{"compound": "carbon disulphide (CS2)", "space_group": "Cmce", "system": "at 4 GPa", "method": "HISS", "calculated E_g [eV]": 3.28}
{"compound": "ordered SrS0.25Se0.75", "space_group": "P4/mmm", "method": "PBEsol", "calculated E_g [eV]": 2.04}
{"compound": "NaCl-type strontia", "system": "+3% biaxial strain in the (110) plane", "method": "HSE06", "volume [Å³/atom]": 18.0, "experiment": "unstrained SrO (Fm-3m): volume = 17.19 Å³/atom (298 K, diffraction)"}
{"compound": "FeCoPt2", "space_group": "P4/mmm", "method": "PBEsol", "calculated E_g [eV]": 0.00}
{"compound": "Zr2WGe2", "space_group": "P4/mbm", "method": "r2SCAN+SOC", "formation energy [eV per atom]": -0.65}
{"compound": "Cs2MgCdP2", "space_group": "P-4m2", "method": "HLE17", "effective mass of electrons [m_0]": 0.28}
{"compound": "NbSn2S5Se", "space_group": "P3m1", "method": "MACE-MPA-0 (machine-learned potential)", "remark": "doubtful: it includes the strain energy of another functional's geometry", "formation energy [eV per atom]": -0.53}
{"compound": "CsAgCdS2", "space_group": "I-4m2", "method": "rev-vdW-DF2", "median energy of optical excitations [eV]": 5.348}